First-principles data

GeSc4Te7 (P-3m1, trigonal) by PBE0 => theoretical smallest direct gap 2.461 eV
GaIn2As3 (P3m1, trigonal), P3m1 ordered phase, 17% dissimilar pairs by PBE0 (remark: doubtful: the cells may be in different spin or electronic states, so their differences needn't come from the stated change) => theoretical smallest direct gap 0.819 eV
ordered BaZr0.5Ti0.5O3 (Fm-3m, cubic) by B3LYP => theoretical smallest direct gap 4.235 eV
Zr3N2O3 (Cmc21, orthorhombic) by mBJ => theoretical smallest direct gap 3.599 eV
anatase-type zirconium dioxide, -3% isotropic strain within the (110) plane by GW (G₀W₀@PBE) => theoretical smallest direct gap 5.680 eV [observed: unstrained ZrO2 (monoclinic, P21/c): smallest direct gap 5.3 eV (electron energy loss spectroscopy)]
ordered Hf0.5Ti0.5O2 (I-4m2, tetragonal), under biaxial strain of +1.5% in the (001) plane, other dimensions fixed by LDA => theoretical smallest direct gap 2.302 eV
ordered GaTe0.5Se0.5 (P-6m2, hexagonal), uniaxial strain ∥ [1-100]: +0.8% by PBEsol+D3(BJ) => theoretical smallest direct gap 0.162 eV [observed: GaTe0.5Se0.5 (alloy, monoclinic, C2/m): band gap 1.8 eV (nanostructure, photoluminescence)]
Cd3SeTe2 (C2, monoclinic), +1.5% isotropic strain within the (001) plane by r²SCAN+D4 => theoretical smallest direct gap 0.467 eV
CrWS2Se2 (P3m1, trigonal) by PBE (remark: doubtful: the gap is so narrow that the bands may be crossed or inverted) => theoretical smallest direct gap 0.570 eV
BiSbTe3, sheet by optB86b-vdW => theoretical smallest direct gap 1.040 eV
ZnCdMgO3 (P3m1, trigonal), +1% isotropic strain within the (11-20) plane by GW (G₀W₀@PBE) => theoretical smallest direct gap 2.239 eV
YI3 (yttrium iodide), sheet by PBE => theoretical smallest direct gap 3.166 eV
VTa3O10 (Pm, monoclinic) by PBEsol => theoretical smallest direct gap 1.559 eV
Ge3Si (P63mc), +3% shear strain between [0001] and [1-100] by PBEsol (remark: doubtful: the gap is so narrow that the bands may be crossed or inverted) => theoretical smallest direct gap 0.163 eV
GaIn2P3 (Imm2, orthorhombic), uniaxial strain ∥ [100]: -0.75% by HSE06@PBE => theoretical smallest direct gap 1.767 eV
ordered Ga0.5Al0.5P0.5As0.5 (R3m, rhombohedral), +1% isotropic strain within the (11-20) plane by GW (G₀W₀@PBE) => theoretical smallest direct gap 2.113 eV
BiAgO2 (R-3m, rhombohedral) by HSE06 => theoretical smallest direct gap 3.079 eV
wurtzite AlP (P63mc), +2% biaxial strain in the (0001) plane, other dimensions held by PBE => theoretical smallest direct gap 2.107 eV [observed: unstrained AlP (F-43m): smallest direct gap 3.6 eV (298 K, at zone centre)]
LiNbO3 (lithium niobate) (P4mm, tetragonal), +1.12% shear, axes [001] and [110] by HSE06@PBE => theoretical smallest direct gap 4.610 eV [observed: unstrained LiNbO3 (R3c): smallest direct gap 3.9 eV (single crystal, 298 K, direct transition)]
ordered KPbP0.5Sb0.5 (P3m1, trigonal) by GW (G₀W₀@PBE) (remark: doubtful: the step to a band edge, which was taken from another method's bands, may not hold here) => theoretical smallest direct gap 0.347 eV
ordered Zr0.5Hf0.5O2 (P4/mmm, tetragonal), 15 GPa by WC => theoretical smallest direct gap 3.542 eV
ordered WSe1.75Te0.25 (P3m1, trigonal), under biaxial strain of -3.6% in the (0001) plane, other dimensions fixed by HSE06@PBE => theoretical smallest direct gap 1.523 eV
PtS2 (platinum disulfide), sheet by HSE06 => theoretical smallest direct gap 2.840 eV
ordered Ge0.5Si0.5O2 (I41md, tetragonal), uniaxial strain ∥ [001]: +0.75% by GLLB-SC => theoretical smallest direct gap 5.183 eV
PbSnO3 (lead metastannate) (Amm2, orthorhombic) by PBE0@PBE => theoretical smallest direct gap 4.148 eV [observed: PbSnO3 (Fd-3m): band gap 2.8 eV (powder, UV-vis diffuse reflectance)]
AlNbO4 (aluminum niobate) (P-4m2, tetragonal), 10 GPa by PBEsol => theoretical smallest direct gap 2.330 eV
beta-HGaO2 by PBEsol => theoretical smallest direct gap 3.450 eV [observed: HGaO2 (α, orthorhombic, Pnma): optical gap 5.27 eV (direct allowed, sol-gel film on quartz annealed at 300 C, UV-VIS absorption)]
ZrGeO4 (zirconium germanate) (Pmn21, orthorhombic), +1.5% isotropic strain within the (100) plane by PBE => theoretical smallest direct gap 1.637 eV
wurtzite AlN (P63mc), -2.25% uniaxial strain along [11-20] by HSE06 => theoretical smallest direct gap 5.726 eV [observed: unstrained AlN (hexagonal, P63mc): band gap 5.9 eV (293 K)]
SnSSe (C2/m), -1% uniaxial strain along [010] by PBEsol0 => theoretical smallest direct gap 2.291 eV
Bi2Mg2Ca (P-3m1, trigonal) by PBEsol => theoretical smallest direct gap 0.384 eV
WMoS2Se2 (Cm), -1% biaxial strain in the (100) plane by PBE0@PBE => theoretical smallest direct gap 2.290 eV [observed: WMoS2Se2 (alloy, P63/mmc): optical gap 1.74 eV (nanostructure, UV-Vis absorbance)]